DFT results

monoclinic Pt2CoVSi4 in Pm by PET-OMat-S (machine-learned potential) → energy of formation -0.5 eV per atom
rhombohedral Mn2Co4HgGe in R-3m by DFT-PBE → energy of formation 0.0 eV per atom
tetragonal ordered Mg0.2Zn0.8O in I-4m2, -1.5% (100) biaxial strain by SevenNet-0 (machine-learned potential) → energy relative to the unstrained cell 3.497 meV/atom, mean in-plane stress, positive in tension -3.005 GPa
tetragonal YAlAs2 in P4/mmm, constrained to the ScAlAs2 lattice by WC → mean Fermi velocity 6.644 10⁵ m/s
alpha-CsPbI3 in Pm-3m by DFT-PBEsol → energy of formation -1.2 eV per atom [experiment: CsPbI3 (Pnma): formation enthalpy = -538.9 kJ/mol (solution calorimetry in DMSO)]
monoclinic ordered Hf0.5Zr0.5O2 in P21/c by DFT-PBE → energy relative to the P4/mmm structure -40.55 meV/atom
orthorhombic Ag2CuSn in Pmm2 by DFT-PBE (remark: doubtful: it includes the strain energy of another functional's geometry) → energy of formation 0.1 eV per atom
CuAu-ordered Ga0.5Al0.5N by DFT-PBE → volume 11 Å³ per atom